When tetragonal barium iridium phosphide (BaIr2P2) (I4/mmm) is calculated with r2SCAN meta-GGA, the density is 9.70 g/cm³, the cohesive energy is 5.59 eV/atom and the states at Fermi level is 0.49 per eV per atom.
When triclinic BiMn4O3(SeO3)3 (P1) is calculated with r2SCAN meta-GGA, the theoretical band gap is 0.54 eV.
When tetradymite-type Sb2Te2Se is calculated with DFT (PBE), the formation energy is -0.19 eV/atom.
Experimentally, Li2CuO2 (Immm) has a saturation moment per atom of 0.198 μB (single crystal, in a saturating field, 1.45 K, pulsed-field magnetization to 60 T). Experimentally, Li2CuO2 (orthorhombic Immm) has an ordered moment of 0.96 μB (for Cu, powder neutron diffraction). When monoclinic dilithium cuprate (Li2CuO2) (C2/c) is calculated with r2SCAN meta-GGA, the largest atomic moment is 0.63 μB, the magnetisation is 0.00 T and the lead of parallel spins over the best other order is -2 meV per magnetic atom.